formula, symmetry, case, functional, mean atomic volume [Å3/atom], measured
V2AlC MAX phase, P63/mmc, +3% uniaxial strain along [0001], DFT (PBEsol), 12, -
AlGaSc2N4, Cm, -, DFT (PBE), 10, -
Nb2CN, P4/nmm, uniaxial strain ∥ [001]: -0.8%, DFT (r2SCAN), 11, -
CdGeP2, R3m, ε_biax = +1.5% in the (0001) plane, DFT-LDA, 23, unstrained CdGeP2 (I-42d): volume 22.15 Å³/atom (diffraction)